Compound, Symmetry, Case, Method, Remark, Result, measured
cadmium telluride, P3m1, -, PBEsol, doubtful, mean electronic dielectric constant ε_∞ 8.966; long-wavelength refractive index n_∞ averaged over polarisation directions 2.994, "CdTe (F-43m): electronic permittivity = 7.21, refractive index = 2.7 (mid-IR optics)"
Mo2VSi6, C222, -, OFR2, doubtful: it includes the strain energy of another functional's geometry, heat of formation -0.4 eV per atom, -
TaPd2P2, P-3m1, -, PBEsol, -, heat of formation -0.5 eV per atom, -
MnP-type PtGe, Pnma, +0.75% biaxial strain in the (100) plane, PBEsol, without LO-TO splitting, top zone-centre optical mode 249 cm-1, -